First-principles data

Compound & Symmetry & Case & experiment & Functional & Atomic volume [A^3/atom] \\
\hline
C9H7N5 & P-1 & - & volume 10.68 Å³/atom (293 K, diffraction) & r2SCAN+D3(BJ)-ATM & 10 \\
PtTiGe & P4/nmm, tetragonal & - & - & PET-OMAD-S (machine-learned potential) & 18 \\
Sn$_5$C$_4$O & Immm, orthorhombic & biaxial ε$_∥$ = +3%, (001) plane & - & DFT-HSE06 & 14 \\
La2CoAlO6 & R-3 & - & - & MACE-MPA-0 (machine-learned potential) & 12 \\
SnInAg & P4mm, tetragonal & external pressure of 4 GPa & - & MACE-MPA-0 (machine-learned potential) & 22 \\
KBaBi & P-62m & - & - & DFT-PBEsol & 41 \\
W$_2$Si$_3$C$_5$ & Imm2, orthorhombic & ε_[010] = -1.5%, uniaxial & - & DFT-PBEsol & 11 \\
C$_{14}$H$_{12}$O$_8$S$_4$ & P$\bar{1}$, triclinic & biaxial ε$_∥$ = -2%, (001) plane & unstrained C14H12O8S4 (P-1): volume 11.43 Å³/atom (100 K, diffraction) & PET-OMat-S+D3(BJ) (machine-learned potential) & 11 \\
Ag$_6$Au & R$\bar{3}$m, rhombohedral & external pressure of 2.5 GPa & - & PET-OMat-S (machine-learned potential) & 17 \\
A15 IrTi$_3$ & Pm$\bar{3}$n, cubic & ε_[001] = +1%, uniaxial & unstrained IrTi3 (Pm-3n): volume 15.71 Å³/atom (diffraction) & MACE-MPA-0 (machine-learned potential) & 15 \\
Ti$_4$GeSe$_{10}$ & P$\bar{3}$m1, trigonal & - & - & rev-vdW-DF2 & 22 \\
Hg$_3$MgS$_2$Se$_2$ & R3m, rhombohedral & - & - & SCAN+rVV10 & 26 \\